Calculated properties

Formula, Space group, System, Method, Remark, Calculated direct gap E_g^dir [eV], measured
Cs5P5Se12, No. 81, -, rVV10, -, 1.12, optical gap 2.17 eV (approximate absorption edge)
beta-KBiSe2, -, at the r2SCAN+rVV10 geometry, QSGW with the vertex, -, 2.34, "KBiSe2 (alloy, Fm-3m): band gap 0.84 eV (diffuse reflectance)"
NiO, No. 225, cell and ions relaxed in r2SCAN+U, G0W0 from r²SCAN, -, 4.00, "NiO (R-3m): band gap 4.0 eV (powder, O K-edge x-ray emission and absorption)"
Ho-211 (BaHo2CuO5), -, -, B3LYP, 4f levels left out, 3.67, -
Pd(IO3)2, Pbca, on the r2SCAN+rVV10 structure, G0W0 from r²SCAN, -, 2.90, -
CaZn2N2, P-3m1, on the r2SCAN structure, HSE06 with spin-orbit coupling, -, 1.89, "band gap 1.9 eV (crystalline CaZn2N2, powder, 300 K, optical absorption)"
cubic CsSnCl3, -, at the r2SCAN+rVV10 geometry, B3LYP, -, 1.62, "band gap 2.83 eV (cubic perovskite, powder, 300 K, UV-visible diffuse reflectance)"
β-Cs2SO4, -, -, BEEF-vdW, -, 5.07, -
Zn2In2S5, No. 160, -, PBE0, -, 1.42, "band gap 2.5 eV (IIIa, 300 K, direct, E perpendicular to c, reflection)"
marcasite FeTe2, -, r2SCAN-optimized structure, r²SCAN0, -, 2.32, -
tetragonal PbTiO3, No. 99, -, PBE0, -, 4.66, -
ZnBr2, No. 142, -, revTPSS, it relaxed far from the starting structure, 3.94, -
Na2O, Fm-3m, -, r²SCAN0, -, 4.65, -
Cs2MgSn3Se8, No. 19, -, BLYP, it relaxed far from the starting structure, 1.29, band gap 1.92 eV (orthorhombic)
cubic Ag2WO4, -, r2SCAN-optimized structure, LC-ωPBE, -, 8.75, "band gap 3.21 eV (powder, diffuse reflectance)"
orthorhombic perovskite CaZrO3, -, -, revPBE+D3, -, 4.07, -